DFT results

* theta-Al2O3: rigid-ion Morse (force field) cell volume per atom 9 Å³ per atom; vs measured: volume 9.37 Å³/atom (diffraction)